Simulation summary

GeAs2-type silicon diphosphide, sheared by +4.5% between the [010] and [001] axes; HSE06@PBE; calculated E$_{g}$^dir 1.837 eV; vs experiment: unstrained SiP2 (Pbam): optical gap 1.89 eV (300 K, optical absorption)
Ti$_{6}$AlSiC$_{4}$ (P-6m2, No. 187), uniaxially strained by +2% along [1-100]; PET-OMat-S (machine-learned potential); average volume per atom 12.6 Å3/atom
cadmium telluride CdTe$_{2}$ (Pa-3, No. 205); LDA (remark: doubtful: the gap is so narrow that the bands may be inverted); hole eff. mass (directional harmonic avg.) 0.259 mₑ
Cd$_{5}$S$_{3}$Se$_{2}$ (R3m, No. 160), uniaxially strained by +1.5% along [0001]; PET-MAD-S 1.6 (machine-learned potential); average volume per atom 26.8 Å3/atom
cubic potassium tantalum oxide; rSCAN; calculated E$_{g}$^dir 3.245 eV; vs experiment: smallest direct gap 4.15 eV (295 K, spectroscopic ellipsometry)
layered LiCoO2 (R-3m); GW (G₀W₀@PBE); calculated E$_{g}$^dir 1.919 eV
niobium phosphide (I4$_{1}$md, No. 109); PET-OMat-S (machine-learned potential); K$_{0}$ 180 GPa; vs experiment: bulk modulus 207 GPa (synchrotron XRD in a diamond anvil cell)
NaWO3 (Pm-3m); PBE (remark: doubtful); DOS near E$_{F}$ (about ±0.2 eV) 0.202 states/eV per atom
niobium tungsten molybdenum silicide NbW$_{2}$Mo$_{2}$Si$_{10}$ (Fmmm, No. 69); PET-OMAD-S (machine-learned potential) (remark: without LO-TO splitting); top zone-centre optical mode 406 cm^-1
LiCo2GaO4 (C2/m); PBE; average volume per atom 10.0 Å3/atom
stannous oxide (Pmn2$_{1}$, No. 31), biaxially strained by -3% in the (010) plane, cell otherwise fixed; LDA; lowest optical phonon frequency at Γ (imaginary shown as negative) 98.47 cm^-1
titanium zirconium oxide TiZr$_{3}$O$_{8}$ (I4/mmm, No. 139); PBE; average volume per atom 10.7 Å3/atom